DFT results

Q: What does CHGNet 0.3.0 (machine-learned potential) give for MgNi2Al [Fm-3m]?
A: The atomic volume is 12.8 Å3/atom.

Task: estimate the LDA result for AsSeCl [C2/m] (P = 3 GPa).
Answer: atomic volume 21.5 Å3/atom

Q: What does PET-OMAD-S (machine-learned potential) give for ordered IrPTe0.25Se0.75 [R3]?
A: The atomic volume is 16.8 Å3/atom.

Task: estimate the MACE-MPA-0 (machine-learned potential) result for VTaO4 [I41md].
Answer: atomic volume 11.6 Å3/atom

Task: estimate the PBEsol result for Mn2FeCoAs8 [C2/m].
Answer: atomic volume 15.0 Å3/atom

Task: estimate the LDA result for β-magnesium chloride [P-3m1].
Answer: atomic volume 20.6 Å3/atom
Measurements on it find a volume of 22.68 Å³/atom (diffraction).

Task: estimate the PET-OMAD-S (machine-learned potential) result for Cd3WN4 [I-42m].
Answer: atomic volume 15.0 Å3/atom

Q: What does PBEsol give for NaMgAs [R-3m]?
A: The atomic volume is 23.2 Å3/atom.
Measurements on NaMgAs (P4/nmm) find a volume of 23.26 Å³/atom (diffraction).

Q: What does PBEsol give for Ca3Ag2Zn [Cmmm]?
A: The atomic volume is 23.9 Å3/atom.

Task: estimate the LDA result for chalcopyrite zinc germanium arsenide.
Answer: atomic volume 21.7 Å3/atom
When it is measured, the volume is 22.40 Å³/atom (diffraction).

Task: estimate the r2SCAN+rVV10 result for HPbSeCl [C2/m] (biaxially strained by -1.5% in the (001) plane).
Answer: atomic volume 24.5 Å3/atom

Task: estimate the r2SCAN+D3(BJ) result for AuBiOSe [P4/nmm].
Answer: atomic volume 18.7 Å3/atom